First-principles data

Within BEEF-vdW, Ti$_8$CoZn$_3$ [P4/mmm, No. 123] (shear strain of +4.5% between the [110] and [001] directions) is found to have a magnetization M of 0.03 μ_B/atom.

Within LDA, FeIr3 [Pm-3m] (+1.6% uniaxial strain along [001], other dimensions held) is found to have a magnetization M of 0.00 μ_B/atom.

Within HISS, Sc$_4$TiCd$_5$ [P4/mmm, No. 123] (+1% (110) biaxial strain) is found to have a magnetization M of 0.13 μ_B/atom.

Within rMGGAC, RbReF$_6$ [R$\bar{3}$m, No. 166] is found to have a magnetization M of 0.25 μ_B/atom.

Within GGA-PBEsol, Cr$_{13}$Sn$_3$ [Pm$\bar{3}$m, No. 221] (remark: doubtful) is found to have a magnetization M of 0.38 μ_B/atom.

Ba$_2$CrNbO$_6$ [Fm$\bar{3}$m, No. 225] (+1.6% uniaxial strain parallel to [111]) was studied in GGA-PBEsol (remark: not the ground state), where its magnetization M equals 0.30 μ_B/atom.

KU$_2$S$_6$ [Immm, No. 71] was studied in LDA (remark: doubtful: the k-mesh, or the interpolation on it, may be too coarse), where its magnetization M equals 0.39 μ_B/atom.

Sc$_3$FeS$_6$ [R$\bar{3}$, No. 148] (opposite spins on successive (0001) layers) was studied in r²SCAN, where its magnetization M equals 0.00 μ_B/atom.

Within r²SCAN, PtCo$_2$ [Fd$\bar{3}$m, No. 227] (++−− spin pattern) is found to have a magnetization M of 0.00 μ_B/atom.

Within rVV10, C6H16CoN10O8 [P-1] (+2.4% biaxial strain in the (001) plane) is found to have a magnetization M of 0.07 μ_B/atom.

Within r²SCAN, TaCo2 [Fd-3m] (spins ferromagnetic) is found to have a magnetization M of 1.06 μ_B/atom.

Within BLYP, HfZr$_3$Co$_4$Pt$_4$In$_4$ [P$\bar{4}$3m, No. 215] is found to have a magnetization M of 0.33 μ_B/atom.

Cr$_5$Ir [P4/mmm, No. 123] (+1.5% (001) biaxial strain) was studied in AM05 (remark: doubtful: the smearing may have much effect on the result), where its magnetization M equals 0.05 μ_B/atom.

rhombohedral Y2CoWO6 [#148] (on the lattice of Y2CoCrO6) was studied in r2SCAN-L, where its magnetization M equals 0.30 μ_B/atom.

Within GGA-PBEsol, Eu2H3Cl [P-3m1] (+2.4% biaxial strain in the (0001) plane) is found to have a magnetization M of 2.33 μ_B/atom.

Within PBEsol+SOC, HCoOCl [P6$_3$mc, No. 186] (up-down-up-down spin configuration) is found to have a magnetization M of 0.00 μ_B/atom.

Sc6MnGeN [F-43m] was studied in r²SCAN, where its magnetization M equals 0.26 μ_B/atom.

Within vdW-DF2, FePt2Pd6 [C2/m] (+1.5% shear strain between [001] and [010]) is found to have a magnetization M of 0.54 μ_B/atom.

Co2Cu2Al3 [I4mm] was studied in HSE, where its magnetization M equals 0.37 μ_B/atom.

Within rev-vdW-DF2, VClBr$_3$ [Pmn2$_1$, No. 31] (P = 0.5 GPa) is found to have a magnetization M of 0.20 μ_B/atom.

Y$_2$MnZrS$_6$ [R3, No. 146] (FM configuration) was studied in HSE, where its magnetization M equals 0.50 μ_B/atom.

Ni$_8$Al [I4/mmm, No. 139] was studied in MGGAC, where its magnetization M equals 0.49 μ_B/atom.

Within r²SCAN, Fe5Co2Ni [I4/mmm] (-2% biaxial strain in the (001) plane) is found to have a magnetization M of 2.35 μ_B/atom.

Cu3Au-type VPt$_3$ was studied in r2SCAN+SOC (remark: doubtful), where its magnetization M equals 0.34 μ_B/atom. In the lab, VPt3 (Pm-3m) shows a saturation moment per atom of 0.025 μB (4.2 K, high-field magnetization to 150 kOe).